First-principles data

| crystal | space group | system | experimental value | method | remark | result |
|---|---|---|---|---|---|---|
| Cu₃MgO₄ | P4₂/m, tetragonal | - | - | r²SCAN+U | - | largest atomic moment 0.60 μB; magnetisation 0.00 T; lead of parallel spins over the best other order -71 meV per magnetic atom |
| tetragonal O₃PbTe | - | temperature: 300 | - | DFT-r2SCAN | - | lattice thermal conductivity in its best direction at 300 K by the Boltzmann equation in r2SCAN 0.76 W/(m K); mean lattice thermal conductivity with one isotope of each element at 300 K by the Boltzmann equation in r2SCAN 0.74 W/(m K); share of the heat-carrying phonons' scattering that is by four-phonon collisions at 300 K by the Boltzmann equation in r2SCAN 20.1 %; free path beyond which half of the heat is carried at 300 K by the Boltzmann equation in r2SCAN 7.2 nm; lattice thermal conductivity along a at 300 K by the Boltzmann equation in r2SCAN 0.76 W/(m K); lattice thermal conductivity along b at 300 K by the Boltzmann equation in r2SCAN 0.76 W/(m K) |
| BaPbLa2Ga2O8 | P2/m | (11-1) surface | - | DFT-r2SCAN | - | surface energy 0.92 J/m² |
| cristobalite-type BAsO4 | I-4 | temperature: 300 | - | Boltzmann equation in the hybrid HSE06 | - | mean lattice thermal conductivity at 300 K by the Boltzmann equation in HSE06 42.32 W/(m K); lattice thermal conductivity in HSE06 at 300 K in the worst direction 35.7 W/(m K); ratio of the best direction's lattice thermal conductivity to the worst's at 300 K by the Boltzmann equation in HSE06 1.28; mean width of the phonons, as a share of their frequency, at 300 K by the Boltzmann equation in HSE06 0.76 %; share of the lattice thermal conductivity that is tunnelling between modes at 300 K by the Boltzmann equation in HSE06 0.25 % |
| Tc₄TiV(110) slab | P4/mmm, tetragonal | - | - | DFT-PBEsol | - | surface energy 2.99 J/m² |
| Si₂Zr₃(210) slab | P4/mbm, tetragonal | - | - | DFT-r2SCAN | - | surface energy 2.23 J/m² |
| C₄MoSc₂V | R-3m, rhombohedral | - | - | linear response in PBEsol | - | electron-phonon coupling λ 0.45 |
| LiMoO2 | P-1 | - | - | DFT-HSE06 | - | volume 9.1 Å³ per atom |
| In₈O₈Pb | Fm-3m, cubic | pH: 7 | - | a Pourbaix diagram (r²SCAN, with tabulated energies of ions and oxides) | - | driving force to decompose in water at pH 7 and 1.23 V 1.06 eV per atom; share of its atoms other than O and H that dissolve or leave as gas at pH 7 and 1.23 V 0.00 %; volume of the solids with oxygen that it turns into at pH 7 and 1.23 V, over its own 1.8 |
| NaSSbSe | Cc, monoclinic | - | - | G0W0@r²SCAN, before the exciton | - | calculated band gap by G0W0, before the exciton 2.12 eV |
| Al₁₈C₁₁Mn₃ | P2/c, monoclinic | - | - | DFT-r2SCAN | - | volume 12.1 Å³ per atom |
| ordered Sb₂Se₀.₇₅S₂.₂₅ | P-1, triclinic | - | - | r²SCAN+rVV10 | - | volume 25.4 Å³ per atom |
| B₂Li₃ | R-3m, rhombohedral | - | - | r²SCAN+rVV10 | - | volume 13.3 Å³ per atom |
| HfNb₃O₆ | R-3, rhombohedral | temperature: 300, grain: 50, mass of: Hf, mass: 48.0 | - | Boltzmann equation in r²SCAN, with Hf's mass set to 48 | - | mean lattice thermal conductivity at 300 K by the Boltzmann equation in r2SCAN, with one element's mass changed 14.72 W/(m K); lattice thermal conductivity in its best direction at 300 K by the Boltzmann equation in r2SCAN, with one element's mass changed 16.30 W/(m K); lattice thermal conductivity in its worst direction at 300 K by the Boltzmann equation in r2SCAN, with one element's mass changed 13.94 W/(m K); ratio of the best direction's lattice thermal conductivity to the worst's at 300 K by the Boltzmann equation in r2SCAN, with one element's mass changed 1.17; mean lattice thermal conductivity with one isotope of each element at 300 K by the Boltzmann equation in r2SCAN, with one element's mass changed 14.73 W/(m K); mean width of the phonons, as a share of their frequency, at 300 K by the Boltzmann equation in r2SCAN, with one element's mass changed 0.86 % |
| GaSr₂ | Pnma, orthorhombic | - | - | DFT-r2SCAN | - | density 3.78 g/cm³; energy above competing phases 36 meV/atom; cohesive energy 2.45 eV/atom; states at Fermi level 0.50 per eV per atom |
| AlP₂Si₇ | P-3m1, trigonal | - | - | rev-vdW-DF2 | - | calculated band gap 0.00 eV |
| BiNbO₄ | P-1, triclinic | - | volume = 13.55 Å³/atom (diffraction) | DFT-r2SCAN | - | volume 13.8 Å³ per atom |
| Mo₅Re₄Ti₂W₃(112) slab | P4/mmm, tetragonal | - | - | DFT-PBEsol | - | work function 4.45 eV |
| LaPt3Se4 | Pm-3n | - | - | r²SCAN, at 300 K with vibrations | - | volume at 300 K with vibrations by r2SCAN 22.07 Å³ per atom |
| ZnGa2SnP4 | I-42m | temperature: 300 | - | Boltzmann equation in r²SCAN | - | mean lattice thermal conductivity in r2SCAN at 300 K 49.9 W/(m K); lattice thermal conductivity in its worst direction at 300 K by the Boltzmann equation in r2SCAN 48.27 W/(m K); ratio of the best direction's lattice thermal conductivity to the worst's at 300 K by the Boltzmann equation in r2SCAN 1.05; mean width of the phonons, as a share of their frequency, at 300 K by the Boltzmann equation in r2SCAN 0.42 %; share of the lattice thermal conductivity that is tunnelling between modes at 300 K by the Boltzmann equation in r2SCAN 0.15 % |
| S₃Y₂ | Pbcn, orthorhombic | - | - | r²SCAN+rVV10 | - | net magnetic moment 0.00 μB per atom |
| KGa3Al2SnP6 | P3m1 | (01-19) surface | - | DFT-r2SCAN | may be polar | surface energy 0.86 J/m² |
| 2H-MoSe2 | P63/mmc | carriers: electrons | - | PBEsol, with the gap widened to HSE06's | - | electronic permittivity with the gap widened to HSE06's 11.7; static permittivity with the gap widened to HSE06's 12.1 |
| InAlO3 | P63/mmc | temperature: 300, grain: 20 | - | DFT-HSE06 | - | lattice thermal conductivity along c at 300 K by the Boltzmann equation in HSE06 24.45 W/(m K) |
| F₈K₄Nb₃O₈Ta(001) slab | P2/c, monoclinic | - | - | DFT-r2SCAN | - | surface energy 0.29 J/m² |
| As₂Cu₂Sr | I4/mmm, tetragonal | - | - | DFT-r2SCAN | - | formation energy -0.60 eV per atom |
| PtScTe | P4/nmm, tetragonal | - | - | r²SCAN+rVV10 | - | density 9.50 g/cm³; energy above competing phases 211 meV/atom; cohesive energy 5.37 eV/atom; states at Fermi level 0.29 per eV per atom |
| Ca4ZnAl2Si3Te2 | P63/mmc | - | - | DFT-HSE06 | - | volume 24.7 Å³ per atom |
| C₅N₃Nb₄Ti₄ | R-3m, rhombohedral | - | - | DFT-r2SCAN | - | density 6.59 g/cm³; cohesive energy 7.21 eV/atom; states at Fermi level 0.342 per eV per atom |
| C₄NbTi₂W | Cmmm, orthorhombic | - | - | DFT-r2SCAN | - | bulk modulus 312 GPa |
| γ-Bi₂Pt | - | - | - | rev-vdW-DF2 | - | formation energy -0.20 eV per atom |
| Ag₃Te₃Y | P-31m, trigonal | carriers: electrons | - | PBEsol, with the gap widened to HSE06's | - | electronic permittivity with the gap widened to HSE06's 9.9; static permittivity with the gap widened to HSE06's 19.4 |